Simulation summary

crystal & space group & experiment & functional & net magnetization [Bohr magnetons per atom] \\
\hline
RhFe$_{3}$N & Pm-3m & net moment 1.66 μB/atom (from the saturation magnetisation) & GGA-PBEsol & 1.59 \\